MS2 run on BaSnO3 [P4/mmm], on the lattice of BaTiO3 finished: electron band mass = 0.24 m0; vs experiment: BaSnO3 (cubic perovskite, Pm-3m): electron mass 0.36 m_e (film, 7.6e+20 carriers per cm³, heavily n-type doped, nonparabolic band)
r2SCAN meta-GGA run on Ta3NbW2Cu2 [Pmm2] finished: electronic density of states near the Fermi level (within about 0.2 eV) = 0.843 states/eV per atom
PET-OMAD-S (machine-learned potential) run on Sb7O5F11 [C2], at 5 GPa finished: V/N = 13 Å3/atom
r2SCAN meta-GGA run on tetragonal iron nickel zinc phosphide Fe2NiZnP [No. 123] (remark: not the ground state) finished: electronic density of states near the Fermi level (within about 0.2 eV) = 0.582 states/eV per atom, DOS spin polarization near E_F = -55.63 %, maximum atom-resolved spin moment = 2.542 Bohr magnetons
PET-OMAD-S (machine-learned potential) run on cubic lead(IV) oxide (PbO2) [No. 225], pressurized to 1.5 GPa finished: V/N = 13 Å3/atom; vs experiment: PbO2 (P42/mnm) at ambient pressure: volume 13.88 Å³/atom (diffraction)
r2SCAN+D3(BJ) run on C4H20Cl6Ir2O6 [P-1], +3% uniaxial strain along [100], other dimensions held (remark: doubtful) finished: harmonic mean of the directional hole effective masses = 8.378 m0
PET-MAD-S 1.6 (machine-learned potential) run on Pd3Zn2In [P4/mmm], -1.2% uniaxial strain along [100] finished: elastic strain energy = 0.328 meV per atom, stress along the uniaxial loading direction (positive for tension) = -0.577 GPa
SevenNet-0 (machine-learned potential) run on tetragonal V2Co intermetallic [No. 140] (remark: without LO-TO splitting) finished: maximum zone-center phonon frequency (no LO-TO splitting) = 352 1/cm
MACE-MPA-0 (machine-learned potential) run on cubic manganese ruthenium rhodium germanide MnRuRhGe [No. 216] finished: V/N = 14 Å3/atom
r2SCAN+D3(BJ) run on C12H16Cl4N2O6Pt [P-1], at 2 GPa (remark: without LO-TO splitting) finished: maximum zone-center phonon frequency (no LO-TO splitting) = 3663 1/cm
LAK run on tetragonal MnFe5Ni2 intermetallic [No. 139] finished: electronic density of states near the Fermi level (within about 0.2 eV) = 0.605 states/eV per atom, DOS spin polarization near E_F = -53.69 %, maximum atom-resolved spin moment = 2.942 Bohr magnetons
SCAN run on HfMo2S8 [P-3m1] finished: electron band mass = 0.70 m0
HISS run on monoclinic hafnium zirconium tantalum telluride HfZrTaTe6 [No. 8] finished: electronic density of states near the Fermi level (within about 0.2 eV) = 0.317 states/eV per atom
MACE-MPA-0 (machine-learned potential) run on Cs4RhO4 [C2/m] finished: V/N = 26 Å3/atom
optB88-vdW run on RuSe2 [P-3m1] finished: bulk elastic modulus = 57 GPa
PET-MAD-S 1.6+D3(BJ) (machine-learned potential) run on monoclinic copper indium bromide CuInBr4 [No. 12], -1.2% biaxial strain parallel to (100) finished: V/N = 26 Å3/atom
N12 run on monoclinic C16H24Br4CuN2 [No. 5] finished: magnetization M = 0.0 μB/atom
HSE06 hybrid DFT run on tetragonal cobalt zirconium silicide Co2ZrSi2 [No. 139] finished: electronic density of states near the Fermi level (within about 0.2 eV) = 0.286 states/eV per atom
DFT-LDA run on hexagonal boron monoselenide (BSe) [No. 194] finished: formation energy = 1.0 eV/atom
GFN1-xTB (tight binding) run on BiTe [Fm-3m], -0.75% biaxial strain in the (001) plane finished: V/N = 30 Å3/atom; vs experiment: unstrained BiTe (Fm-3m): volume 33.85 Å³/atom (diffraction)
DFT (PBEsol) run on tetragonal PbBiSe2F [No. 129], at the lattice parameters of BaBiSe2F finished: electron band mass = 0.18 m0
HSE06 hybrid DFT run on tetragonal zirconium orthogermanate (ZrGeO4) [No. 125], +1% biaxial strain parallel to (001) (remark: doubtful) finished: harmonic mean of the directional hole effective masses = 2.297 m0
r2SCAN meta-GGA run on orthorhombic trichromium dicarbide (Cr3C2) [No. 63], -1.2% [010] uniaxial strain finished: distance from Cr to its farthest first-shell neighbor = 2.134 Å, average Poisson strain = 0.342 %
HSE06 hybrid DFT run on orthorhombic calcium niobium tin germanide Ca2Nb2SnGe [No. 63], -0.5% [010] uniaxial strain finished: calculated VBM–CBM gap = 0.0 eV
SG4 run on tetragonal lanthanum bismuth selenide La5BiSe4 [No. 87] finished: electronic density of states near the Fermi level (within about 0.2 eV) = 0.538 states/eV per atom
r2SCAN meta-GGA run on monoclinic lead mercury zinc selenide Pb2HgZnSe4 [No. 6] finished: formation energy = -0.5 eV/atom
DD-RSH-CAM run on C18H10S4 [P-1] finished: calculated VBM–CBM gap = 2.0 eV
DFT (PBEsol) run on tetragonal cesium rubidium calcium antimonide CsRbCa2Sb2 [No. 99], at the lattice parameters of CsRbCa2Bi2 (remark: doubtful) finished: harmonic mean of the directional hole effective masses = 2.615 m0
r2SCAN meta-GGA run on tetragonal Ir8Ni intermetallic [No. 139], -0.75% [100] uniaxial strain finished: electronic density of states near the Fermi level (within about 0.2 eV) = 1.037 states/eV per atom, elastic strain energy = 1.320 meV per atom, stress along the uniaxial loading direction (positive for tension) = -4.168 GPa
RPA@r2SCAN run on Ni2CuGa [P4/mmm] finished: formation energy = -0.3 eV/atom
r2SCAN meta-GGA run on orthorhombic ordered Sn0.25Ge0.375Si0.375 [No. 38] finished: V/N = 25 Å3/atom
DD-r2SCANH run on triclinic C17H13F3O5S [No. 2], pressurized to 1 GPa finished: calculated minimum direct band gap = 3.619 eV